First-principles data

| Compound | Space group | System | observed | Method | Remark | Result |
|---|---|---|---|---|---|---|
| ordered AlSe0.75S0.25 | P3m1, No. 156 | +2.4% equibiaxial strain in (0001) | - | PBE+D3(BJ) | - | directional harmonic mean hole mass ⟨1/m_h*⟩⁻¹ 0.427 mₑ; strain energy per atom 8.980 meV per atom; average in-plane stress (tensile positive) 2.575 GPa |
| TiSn2GeO8 | Cmm2, No. 35 | same cell size and shape as HfSn2GeO8 | - | r2SCAN | - | avg. NN distance r_NN 1.973 Å; average Ti-site bond length (6 nearest neighbors) 1.999 Å |
| Ru2Ga | Cmmm, No. 65 | - | - | PBEsol | - | D_calc 10.72 g cm⁻³; avg. NN distance r_NN 2.532 Å; lattice constant a 4.277 Å; b-axis lattice constant 7.393 Å; lattice constant c 2.664 Å; average Ru-site bond length (11 nearest neighbors) 2.686 Å |
| HfZr2N3 | Cmcm, No. 63 | -1% equibiaxial strain in (001) | - | PET-OMAD-S (machine-learned potential) | - | strain energy per atom 4.714 meV per atom; average in-plane stress (tensile positive) -6.650 GPa |
| ordered Ta0.25Nb0.75N | Pmm2, No. 25 | - | - | GW (G₀W₀@PBE) | - | computed band gap 0.68 eV |
| LaLuTaNbO8 | P2 | +2% biaxial strain in the (010) plane, other dimensions held | - | PBEsol | - | computed direct band gap 3.673 eV |
| PtSiCSn | P3m1, No. 156 | - | - | rev-vdW-DF2 | - | lattice constant a 3.265 Å; lattice constant c 14.09 Å; D_calc 9.037 g cm⁻³; avg. NN distance r_NN 2.139 Å; shortest bond length from Sn to its first coordination sphere 2.153 Å; longest Sn–X distance (X = first-shell neighbor) 2.220 Å |
| rock-salt RbCl | Fm-3m | - | - | PBEsol | - | directional harmonic mean hole mass ⟨1/m_h*⟩⁻¹ 1.632 mₑ |
| wüstite (FeO) | - | R-3m symmetry prior to optimization | ordered moment 4.03 μB (for Fe, for the composition Fe₀.₉₉O, at 8 K, by neutron diffraction, on a powder) | r2SCAN | - | density of states N(E) averaged over approximately E_F ± 0.2 eV 0.638 states/eV per atom; DOS spin polarization near E_F -99.63 %; largest local magnetic moment (spin contribution) 3.684 μ_B |
| Heusler VFe2Al | - | [001] axis strained uniaxially by -1.5% | - | LDA | doubtful | density of states N(E) averaged over approximately E_F ± 0.2 eV 0.107 states/eV per atom |
| SiSn | I-4m2 | at 6 GPa | - | GFN1-xTB (tight binding) | - | mean atomic volume 18.0 Å^3/atom |
| HfCuAl | F-43m, No. 216 | - | - | PET-OMat-S (machine-learned potential) | - | G_VRH 59.44 GPa; Hill Young's modulus E_H 151.6 GPa; elastic tensor component C11 202.4 GPa; elastic tensor component C12 67.17 GPa; elastic tensor component C44 54.55 GPa; Voigt-Reuss-Hill Poisson ratio ν_VRH 0.275 |
| ordered SnZnS1.5Se0.5 | P3m1, No. 156 | - | - | LDA | - | average electron effective mass 0.43 mₑ |
| Mg4WSiO8 | P3m1, No. 156 | same cell size and shape as Mg4GeSiO8 | - | HSEsol | - | computed band gap 0.00 eV |
| MgSn3Se4 | Pmmm | at 4.5 GPa | - | LDA | - | mean atomic volume 23.0 Å^3/atom |
| C15 SrRh2 | - | - | - | RPBE | - | density of states N(E) averaged over approximately E_F ± 0.2 eV 1.220 states/eV per atom |
| B2NP | Amm2, No. 38 | - | - | rVV10 | - | mean atomic volume 12.8 Å^3/atom |
| NiV2O6 | P-1 | - | - | PBE+U | - | net magnetic moment μ 0.22 Bohr magnetons per atom |
| BiNbS2Se2 | - | two-dimensional crystal, isotropic in-plane strain of +4.5% | - | PBE | - | computed band gap 0.94 eV |
| BaSrTi2O6 | R3m | +1% biaxial strain in the (0001) plane | Ba0.5Sr0.5TiO3 (alloy, Pm-3m): optical gap 3.05 eV (film, spin-coated at 5500 rpm on Si, annealed at 850 C, Tauc plot from reflectance) | r²SCANh | - | computed band gap 3.40 eV |
| MoReS4 | - | two-dimensional crystal | - | LDA | - | work function φ 4.72 eV |
| beta-Ag8SnSe6 | - | ε_biax = +3% in the (001) plane, all other strains zero | unstrained Ag8SnSe6 (β', Pmn21): optical gap 0.83 eV (295 K, absorption edge) | r2SCAN | - | computed direct band gap 0.275 eV |
| Ta2NbCN2 | Imm2, No. 44 | -2% equibiaxial strain in (001) | - | vdW-DF-C09 | - | computed band gap 0.00 eV |
| PtNiGeSi | Pmn21, No. 31 | ε_biax = +2.4% in the (100) plane, all other strains zero | - | PBE | doubtful: the k-mesh, or the interpolation on it, may be too coarse | density of states N(E) averaged over approximately E_F ± 0.2 eV 0.334 states/eV per atom |
| SnSi3O8 | C2 | -3.6% biaxial strain in the (001) plane | - | PBEsol | - | directional harmonic mean hole mass ⟨1/m_h*⟩⁻¹ 3.323 mₑ; strain energy per atom 5.244 meV per atom; average in-plane stress (tensile positive) -1.194 GPa |
| ordered BaHf0.5Zr0.5O3 | P4/mmm, No. 123 | [110] axis strained uniaxially by -1.5% | - | SevenNet-0 (machine-learned potential) | - | mean atomic volume 15.0 Å^3/atom |
| Ba2AlNbO6 | Fm-3m, No. 225 | - | - | MACE-MPA-0 (machine-learned potential) | - | formation energy per atom -3.03 eV/atom |
| Bi2S3 | R-3m, No. 166 | -1.5% equibiaxial strain in (0001) | unstrained Bi2S3 (orthorhombic, Pnma): band gap 1.3 eV | optB88-vdW | - | computed band gap 0.65 eV |
| zinc-blende AlAs | F-43m | -1% uniaxial strain along [111] | unstrained AlAs (F-43m): volume 22.67 Å³/atom (diffraction) | r²SCAN+D4 | - | mean atomic volume 22.5 Å^3/atom |
| PtNiGe3 | P3m1, No. 156 | - | - | PET-OMat-S (machine-learned potential) | - | softest optical mode frequency at q = 0 (negative if unstable) 37.22 1/cm |
| ordered SnS0.25Se0.75 | Pmmm, No. 47 | - | - | PBEsol | - | formation energy per atom -0.45 eV/atom |
| Hf3VSSe7 | - | sheet | - | BLYP | doubtful: it includes the strain energy of another functional's geometry | formation energy per atom -1.18 eV/atom |